Relaxed structures from a DFT study of Li on Al's site in AlF3 (R-3c)

They can include metastable forms and reference structures, such as a clean host or a free molecule. Learned potentials proposed many of the starting structures, and made any amorphous part.

A periodic cell (Al15F48Li, charge -1, net moment 1 μB), relaxed in DD-RSH-CAM with forces of up to 0.12 eV/Å left:
64
Lattice="-4.884 -8.4593 0 -9.768 0 0 -4.884 -2.8198 -8.323" pbc="T T T"
Al -12.192 -7.035 -8.314
Al -7.321 -7.029 -8.321
Al -9.785 -2.819 -8.32
Li -14.456 -2.937 -8.091
F -14.386 -9.872 -7.278
F -15.998 -7.976 -7.28
F -11.12 -8.036 -7.334
F -13.553 -7.536 -7.303
F -8.677 -7.437 -7.262
F -7.045 -5.625 -7.285
F -8.762 -3.782 -7.259
F -11.179 -3.275 -7.337
F -9.368 -9.793 -7.216
F -11.819 -5.708 -7.227
F -13.605 -4.088 -7.159
F -6.359 -3.205 -7.216
Al -14.648 -8.453 -6.25
Al -9.746 -8.469 -6.261
Al -12.232 -4.251 -6.251
Al -7.307 -4.189 -6.258
F -10.101 -7.007 -5.255
F -12.523 -2.787 -5.252
F -15.748 -9.373 -5.209
F -10.852 -9.393 -5.205
F -13.3 -8.931 -5.219
F -14.901 -7.043 -5.209
F -8.408 -5.169 -5.193
F -5.955 -4.712 -5.175
F -10.827 -4.589 -5.225
F -8.407 -8.828 -5.108
F -13.188 -5.221 -5.058
F -7.639 -2.834 -5.136
Al -12.201 -9.858 -4.166
Al -14.634 -5.643 -4.157
Al -9.829 -5.592 -4.209
Al -12.216 -1.421 -4.187
F -11.889 -8.421 -3.193
F -8.802 -6.617 -3.171
F -11.192 -6.06 -3.164
F -11.131 -2.407 -3.223
F -7.04 -8.47 -3.076
F -13.635 -6.603 -3.062
F -6.304 -6.133 -3.149
F -9.491 -4.236 -3.104
F -4.637 -4.243 -3.092
F -6.226 -2.338 -3.119
F -8.664 -1.871 -3.128
F -3.789 -1.888 -3.128
Al -7.476 -7.027 -2.195
Al -12.211 -7.07 -2.057
Al -9.786 -2.765 -2.071
Al -4.88 -2.81 -2.082
F -10.169 -1.381 -1.188
F -13.113 -8.057 -1.06
F -5.839 -7.531 -1.101
F -10.725 -7.448 -1.105
F -7.535 -5.685 -1.07
F -10.856 -3.777 -1.056
F -5.146 -1.386 -1.068
F -8.353 -7.985 -1.026
F -12.475 -5.621 -1.032
F -5.967 -3.752 -1.05
F -8.406 -3.311 -1.033
F -3.527 -3.27 -1.048
